* A15 Ti<sub>3</sub>Ir: vdW-DF-cx longitudinal wave velocity v<sub>l</sub> 4.61 km s⁻¹, transverse sound velocity v<sub>t</sub> 1.13 km s⁻¹, Debye temperature θ<sub>D</sub> 153 K [expt.: Debye temperature = 238 K (calorimetric, specific heat)]
* Ti3AlC2 [P63/mmc]: MS2 longitudinal wave velocity v<sub>l</sub> 9.12 km s⁻¹, transverse sound velocity v<sub>t</sub> 5.72 km s⁻¹, Debye temperature θ<sub>D</sub> 805 K [expt.: longitudinal speed of sound = 8880 m/s (312 MAX phase), transverse speed of sound = 5440 m/s (312 MAX phase), Debye temperature = 765 K (312 MAX phase, calorimetric)]
* YTe<sub>3</sub> [Cmcm]: DFT (LDA) longitudinal wave velocity v<sub>l</sub> 3.44 km s⁻¹, transverse sound velocity v<sub>t</sub> 1.92 km s⁻¹, Debye temperature θ<sub>D</sub> 198 K [expt.: Debye temperature = 183.8 K (single crystal, calorimetric, relaxation calorimetry)]
* beta-brass (CuZn) [Pm-3m]: BEEF-vdW longitudinal wave velocity v<sub>l</sub> 4.30 km s⁻¹, transverse sound velocity v<sub>t</sub> 2.04 km s⁻¹, Debye temperature θ<sub>D</sub> 262 K [expt.: Debye temperature = 291 K (calorimetric, specific heat below 4.2 K)]
* α-Bi<sub>2</sub>O<sub>3</sub>: DFT-PBEsol longitudinal wave velocity v<sub>l</sub> 3.38 km s⁻¹, transverse sound velocity v<sub>t</sub> 1.84 km s⁻¹, Debye temperature θ<sub>D</sub> 238 K [expt.: Debye temperature = 316 K (α)]
* SmPd2Al3 [P6/mmm]: r2SCAN+D3 longitudinal wave velocity v<sub>l</sub> 5.58 km s⁻¹, transverse sound velocity v<sub>t</sub> 3.15 km s⁻¹, Debye temperature θ<sub>D</sub> 401 K
* half-Heusler ZrCoSb [F-43m]: BEEF-vdW longitudinal wave velocity v<sub>l</sub> 5.44 km s⁻¹, transverse sound velocity v<sub>t</sub> 3.11 km s⁻¹, Debye temperature θ<sub>D</sub> 384 K [expt.: longitudinal speed of sound = 5.54 km/s (give or take 0.39, at room temperature, by ultrasonic pulse-echo, on a polycrystal), transverse speed of sound = 3.134 km/s (quoted via Li et al. 2015), Debye temperature = 392 K (polycrystal, from elastic constants, from speeds of sound)]
* skutterudite EuRu<sub>4</sub>Sb<sub>12</sub>: DFT-PBE longitudinal wave velocity v<sub>l</sub> 4.33 km s⁻¹, transverse sound velocity v<sub>t</sub> 2.35 km s⁻¹, Debye temperature θ<sub>D</sub> 267 K [expt.: Debye temperature = 262 K (filled skutterudite, single crystal, calorimetric, with separate Einstein mode)]
* Ti<sub>2</sub>GeC MAX phase: vdW-DF-cx longitudinal wave velocity v<sub>l</sub> 7.46 km s⁻¹, transverse sound velocity v<sub>t</sub> 4.46 km s⁻¹, Debye temperature θ<sub>D</sub> 623 K [expt.: Debye temperature = 728 K (211 MAX phase, from elastic constants)]
* fluorite-type LuH<sub>2</sub>: DFT-PBE longitudinal wave velocity v<sub>l</sub> 4.28 km s⁻¹, transverse sound velocity v<sub>t</sub> 2.53 km s⁻¹, Debye temperature θ<sub>D</sub> 377 K [expt.: Debye temperature = 361 K]
* chalcopyrite ZnSnAs<sub>2</sub>: MS2 longitudinal wave velocity v<sub>l</sub> 4.38 km s⁻¹, transverse sound velocity v<sub>t</sub> 2.47 km s⁻¹, Debye temperature θ<sub>D</sub> 277 K [expt.: transverse speed of sound = 2.49 km/s, Debye temperature = 271 K (chalcopyrite)]
* LiH [Fm-3m]: DFT (LDA) longitudinal wave velocity v<sub>l</sub> 11.0 km s⁻¹, transverse sound velocity v<sub>t</sub> 7.46 km s⁻¹, Debye temperature θ<sub>D</sub> 1238 K [expt.: longitudinal speed of sound = 10.15 km/s (polycrystal, 298 K, 7Li isotope, Voigt average of single-crystal constants, ultrasound), transverse speed of sound = 7.18 km/s (polycrystal, 298 K, 6Li isotope, ultrasound), Debye temperature = 1190 K (calorimetric, 7Li isotope, low-temperature value)]
* PdPb<sub>2</sub> [I4/mcm]: RPBE longitudinal wave velocity v<sub>l</sub> 2.58 km s⁻¹, transverse sound velocity v<sub>t</sub> 1.11 km s⁻¹, Debye temperature θ<sub>D</sub> 126 K [expt.: Debye temperature = 152 K (calorimetric, low-temperature specific heat)]
* rock-salt PbTe [Fm-3m]: LAK longitudinal wave velocity v<sub>l</sub> 3.00 km s⁻¹, transverse sound velocity v<sub>t</sub> 1.75 km s⁻¹, Debye temperature θ<sub>D</sub> 168 K [expt.: longitudinal speed of sound = 2910 m/s, or 2.91 km/s (300 K, ultrasonic pulse-echo), transverse speed of sound = 1610 m/s, or 1.61 km/s (300 K, ultrasonic pulse-echo), Debye temperature = 135.9 K (diffraction, average of cation and anion sublattice values from atomic displacements, laboratory powder XRD)]
* Er<sub>3</sub>Al<sub>5</sub>O<sub>12</sub> [Ia-3d]: LAK longitudinal wave velocity v<sub>l</sub> 7.39 km s⁻¹, transverse sound velocity v<sub>t</sub> 4.28 km s⁻¹, Debye temperature θ<sub>D</sub> 640 K [expt.: Debye temperature = 630 K]
* hexagonal close-packed Lu: BEEF-vdW longitudinal wave velocity v<sub>l</sub> 3.00 km s⁻¹, transverse sound velocity v<sub>t</sub> 1.79 km s⁻¹, Debye temperature θ<sub>D</sub> 191 K [expt.: longitudinal speed of sound = 2.765 km/s (293 K), transverse speed of sound = 1.574 km/s (293 K), Debye temperature = 166 K (298 K)]
* α-Ti [P63/mmc]: AM05 longitudinal wave velocity v<sub>l</sub> 6.19 km s⁻¹, transverse sound velocity v<sub>t</sub> 3.16 km s⁻¹, Debye temperature θ<sub>D</sub> 411 K [expt.: longitudinal speed of sound = 5.99 km/s (298 K), transverse speed of sound = 3.12 km/s (commercially pure), Debye temperature = 420 K (low-temperature value)]
* V [Im-3m]: revPBE longitudinal wave velocity v<sub>l</sub> 6.02 km s⁻¹, transverse sound velocity v<sub>t</sub> 2.41 km s⁻¹, Debye temperature θ<sub>D</sub> 335 K [expt.: longitudinal speed of sound = 6 km/s (polycrystal, 293 K), transverse speed of sound = 2805 m/s (bcc, polycrystal), Debye temperature = 382 K (from the low-temperature heat capacity)]
* NaCl-type RbI: rVV10 longitudinal wave velocity v<sub>l</sub> 2.40 km s⁻¹, transverse sound velocity v<sub>t</sub> 1.26 km s⁻¹, Debye temperature θ<sub>D</sub> 103 K [expt.: longitudinal speed of sound = 2.25 km/s (at 298 K), transverse speed of sound = 1.198 km/s (298 K), Debye temperature = 108 K (NaCl structure, 298 K, from elastic constants, from room-temperature elastic constants)]
* alpha-SnS [Pnma]: rVV10 longitudinal wave velocity v<sub>l</sub> 3.44 km s⁻¹, transverse sound velocity v<sub>t</sub> 1.96 km s⁻¹, Debye temperature θ<sub>D</sub> 216 K [expt.: longitudinal speed of sound = 3715 m/s (ultrasonic pulse echo), transverse speed of sound = 1701 m/s (ultrasonic pulse echo), Debye temperature = 270 K (orthorhombic, 80 K)]
* BaMn<sub>2</sub>Sb<sub>2</sub> [I4/mmm]: r2SCAN+D4 longitudinal wave velocity v<sub>l</sub> 3.47 km s⁻¹, transverse sound velocity v<sub>t</sub> 1.94 km s⁻¹, Debye temperature θ<sub>D</sub> 210 K [expt.: Debye temperature = 202 K (tetragonal ThCr2Si2-type, calorimetric, heat capacity)]
* rock-salt NaF: PBE+D3 longitudinal wave velocity v<sub>l</sub> 5.78 km s⁻¹, transverse sound velocity v<sub>t</sub> 3.41 km s⁻¹, Debye temperature θ<sub>D</sub> 484 K [expt.: longitudinal speed of sound = 5.66 km/s (cubic, single crystal, 298 K), transverse speed of sound = 3.34 km/s (rock salt, polycrystal), Debye temperature = 492 K (NaCl structure, from elastic constants, near 0 K)]
* AlAs: DFT-PBEsol longitudinal wave velocity v<sub>l</sub> 5.81 km s⁻¹, transverse sound velocity v<sub>t</sub> 3.27 km s⁻¹, Debye temperature θ<sub>D</sub> 379 K [expt.: longitudinal speed of sound = 5.7 km/s (approximate, derived from GaAs/AlAs superlattice line frequencies with elastic model, along growth axis, Raman folded acoustic phonons), Debye temperature = 417 K (cubic, 300 K)]
* marcasite-type FeSe2 [Pnnm]: BEEF-vdW longitudinal wave velocity v<sub>l</sub> 5.68 km s⁻¹, transverse sound velocity v<sub>t</sub> 3.54 km s⁻¹, Debye temperature θ<sub>D</sub> 449 K [expt.: Debye temperature = 366 K (calorimetric, low-temperature limit)]